| compound | symmetry | system | observed | functional | remark | result |
|---|---|---|---|---|---|---|
| tetragonal Ag₃In₂Sn | P4/mmm | uniaxially strained by +2.25% along [100] | - | GGA-PBEsol | - | mean atomic volume 20.3 A^3/atom |
| monoclinic MoO₂Br₂ | Cc | shear strain of +4.5% between the [001] and [010] directions | - | LDA | - | hole effective mass mh* harmonically averaged over directions 0.841 m₀; strain-induced change in total energy 3.836 meV per atom; τ_shear 1.295 GPa |
| monoclinic Ta₃W₂Ru₅ | P2/m | at 4 GPa | - | GGA-PBE | - | distance from W to its farthest first-shell neighbor 2.984 angstrom; volume change -1.443 % |
| VCuNi | Imm2 | - | - | GGA-PBE | - | ΔHf -0.08 eV/atom |
| HAlO2 | Pmn21 | at 5 GPa | HAlO2 (Pmn21): a = 2.83 Å (single crystal, 295 K, single-crystal X-ray diffraction, on the paper's own axes); HAlO2 (δ, Pmn21) at ambient pressure: density 3.533 g/cm³ | GGA-PBE | - | cell length a 2.841 angstrom; unit-cell edge length b 4.206 angstrom; lattice constant c 4.714 angstrom; mass per unit volume 3.538 g/cm3; average distance from each atom to its closest neighbor 1.359 angstrom; shortest O–neighbor distance in the first coordination shell 1.054 angstrom |
| Bi₃AsSeSTe₄ | - | two-dimensional (2D) nanosheet | - | LDA | doubtful | electron affinity χ 4.63 eV |
| orthorhombic WRuIr₂O₈ | Cmmm | under biaxial strain of -3% in the (100) plane | - | LDA | - | DOS within ~0.4 eV of EF 0.412 states/eV per atom |
| orthorhombic ordered Sn₀.₅Si₀.₅O₂ | Cmmm | under biaxial strain of -3% in the (001) plane | - | GGA-PBEsol | without LO-TO splitting | highest Γ-point phonon frequency 890 cm^-1 |